Simulation summary

We ran DFT-HSE06 on Sc2InGaO6 [P-3m1] (at 6 GPa) and found that its a is 3.332 Å, its unit cell dimension c is 12.22 Å, its ρ is 5.236 g/cm³, its average nearest-neighbor distance ⟨d<sub>NN</sub>⟩ is 2.038 Å, its shortest O–neighbor distance in the first coordination shell is 1.924 Å and its distance from oxygen to the furthest atom in its first coordination sphere is 2.185 Å.

We ran r2SCAN+D3(BJ) on SrBi2O4 [C2/m] (+1.5% biaxial strain in the (100) plane) and found that its a is 19.16 Å, its b-axis lattice constant is 4.393 Å, its unit cell dimension c is 6.121 Å, its ρ is 7.367 g/cm³, its average nearest-neighbor distance ⟨d<sub>NN</sub>⟩ is 2.121 Å and its shortest Bi–neighbor distance in the first coordination shell is 2.008 Å. Experimentally, SrBi2O4 (C2/m) has a = 19.301, b = 4.356, c = 6.105 Å (X-ray powder diffraction, on the paper's own axes). Experimentally, unstrained SrBi2O4 (C2/m) has a density of 7.392 g/cm³ (from XRD lattice parameters).

We ran DFT-HSE06 on AgCl<sub>4</sub>Li<sub>3</sub> [I-42m] and found that its a is 5.640 Å, its unit cell dimension c is 11.15 Å, its ρ is 2.533 g/cm³ and its average nearest-neighbor distance ⟨d<sub>NN</sub>⟩ is 2.404 Å.

When MgVGe [P4/nmm] (at 4 GPa) is calculated with DFT-r2SCAN, the a is 3.777 Å, the unit cell dimension c is 6.728 Å, the ρ is 5.117 g/cm³, the average nearest-neighbor distance ⟨d<sub>NN</sub>⟩ is 2.605 Å, the shortest V–neighbor distance in the first coordination shell is 2.553 Å and the distance from vanadium to the furthest atom in its first coordination sphere is 2.976 Å.